Simulation summary

compound; space group; system; theory; remark; result; lab value
Cu2Ga2STe3; C2; -; PBEsol; -; calculated minimum direct energy gap 0.406 eV; -
Hf₂V₃Pt; R-3m, rhombohedral; -0.75% [0001] uniaxial strain; PET-OMAD-S (machine-learned potential); without LO-TO splitting; highest optical phonon frequency at Γ 323 cm-1; -
hexagonal beta-CuCNS; -; -; HSE06; -; calculated minimum direct energy gap 3.684 eV; CuCNS (rhombohedral beta-CuCNS, R3m): smallest direct gap = 3.84 eV (film, UV-vis absorption)
ScTlTe₃; Cmc2₁, orthorhombic; -; HSE06+D3(BJ); -; formation energy -0.74 eV/atom; -
WTi₃CN; Amm2, orthorhombic; -; LDA; -; DOS near EF (about ±0.2 eV) 0.529 states/eV per atom; -
Hf₂Pd₃Ag; P4mm, tetragonal; -; MACE-MPA-0 (machine-learned potential); -; "Voigt–Reuss–Hill shear modulus 56.76 GPa; Hill-averaged Young's modulus 151.5 GPa; C11 195.1 GPa; C12 146.0 GPa; C13 108.8 GPa; C33 256.8 GPa"; -
K₂NaBi; F-43m, cubic; -; HSE06; -; calculated band gap Eg 0.58 eV; -
GaAl3Sb4; Amm2; -; PBEsol; without LO-TO splitting; highest optical phonon frequency at Γ 331 cm-1; -